{"compound": "Y2Fe9Al8", "space_group": "No. 166", "method": "r2SCAN", "formation energy from the elements [eV atom⁻¹]": -0.32}
{"compound": "Mn2V2O7", "space_group": "C2/m", "method": "r2SCAN", "maximum atomic magnetic moment μ_max [Bohr magnetons]": 3.81, "magnetic polarization J [T]": 0.00, "energetic preference for ferromagnetism over the lowest-lying alternative ordering [meV per magnetic atom]": -41, "measured": "Mn2V2O7 (alpha, triclinic, P-1): ordered moment = 5.19 μB (single crystal, for Mn, 4 K, single-crystal neutron diffraction refinement)"}
{"compound": "Zr2OsCu", "space_group": "No. 225", "method": "r2SCAN", "formation energy from the elements [eV atom⁻¹]": -0.38}
{"compound": "Pd4Au5Sn3", "space_group": "No. 123", "system": "no spin", "method": "r2SCAN", "mass density [g/cc]": 13.95, "E_coh per atom [eV atom⁻¹]": 3.85, "density of states at the Fermi energy [per eV per atom]": 0.37}
{"compound": "Ca3BeSiN4", "space_group": "No. 5", "method": "r2SCAN", "mean atomic volume [Å³ per atom]": 12.1}
{"compound": "Hg3Se2F2", "space_group": "No. 199", "method": "HSE06+D3", "calculated Eg^dir [eV]": 2.82, "mass density [g/cc]": 9.18, "energy relative to the most stable decomposition products [meV/atom]": -39}
{"compound": "MnSbF8", "space_group": "No. 12", "method": "r2SCAN+U+rVV10", "remark": "the magnetic order is undecided", "maximum atomic magnetic moment μ_max [Bohr magnetons]": 3.19, "magnetic polarization J [T]": 0.38, "energetic preference for ferromagnetism over the lowest-lying alternative ordering [meV per magnetic atom]": -0.1}
{"compound": "berdesinskiite (TiV2O5)", "method": "PBE", "magnetization M [μ_B/atom]": 0.50}
{"compound": "NbSiBr7", "space_group": "No. 143", "method": "r2SCAN+D4", "remark": "the magnetic order is undecided", "magnetization M [μ_B/atom]": 0.11}
{"compound": "Ba2Pb5Bi", "space_group": "No. 139", "method": "r2SCAN", "magnetization M [μ_B/atom]": 0.00}
{"compound": "MnIn2O4", "space_group": "Fd-3m", "method": "PBE", "calculated electronic band gap [eV]": 0.17}
{"compound": "Cr2FeCoAs2", "space_group": "No. 122", "method": "r2SCAN", "magnetization M [μ_B/atom]": 0.51}
{"compound": "Cs5MnO4", "space_group": "No. 2", "method": "r2SCAN", "maximum atomic magnetic moment μ_max [Bohr magnetons]": 2.99, "magnetic polarization J [T]": 0.00, "energetic preference for ferromagnetism over the lowest-lying alternative ordering [meV per magnetic atom]": -23}
{"compound": "KCuMnSe2", "space_group": "Cccm", "method": "PBE", "calculated electronic band gap [eV]": 1.29}
{"compound": "TlCu4S3", "space_group": "P4/mmm", "method": "HSE06", "formation energy from the elements [eV atom⁻¹]": -0.29}
{"compound": "Cs2NaAcCl6", "space_group": "No. 225", "method": "G0W0@r2SCAN (with r2SCAN's spin-orbit coupling added)", "calculated direct QP gap (G₀W₀+SOC) [eV]": 8.14, "calculated minimum direct gap minus fundamental gap from G0W0 with spin-orbit coupling [eV]": 0.00}
{"compound": "Lu5As3P", "space_group": "No. 129", "method": "r2SCAN", "calculated electronic band gap [eV]": 0.00}
{"compound": "Y2CoTiO6", "space_group": "No. 11", "method": "r2SCAN+U", "formation energy from the elements [eV atom⁻¹]": -3.26}
{"compound": "CuB6S3", "space_group": "No. 2", "system": "no spin", "method": "PBE", "mean atomic volume [Å³ per atom]": 11.5}
{"compound": "Sr2CaBr6", "space_group": "Pbcn", "method": "r2SCAN+rVV10", "magnetization M [μ_B/atom]": 0.00}
{"compound": "L12-ordered CuAu3", "method": "r2SCAN", "mean atomic volume [Å³ per atom]": 16.1, "measured": "volume = 17.07 Å³/atom (diffraction)"}
{"compound": "CeMoO3", "space_group": "No. 161", "method": "r2SCAN+U", "calculated Eg^dir [eV]": 1.96}
{"compound": "KCr2SbO6", "space_group": "No. 193", "method": "r2SCAN", "formation energy from the elements [eV atom⁻¹]": -2.06}
{"compound": "Sr2PI", "space_group": "No. 166", "method": "HSEsol", "magnetization M [μ_B/atom]": 0.00}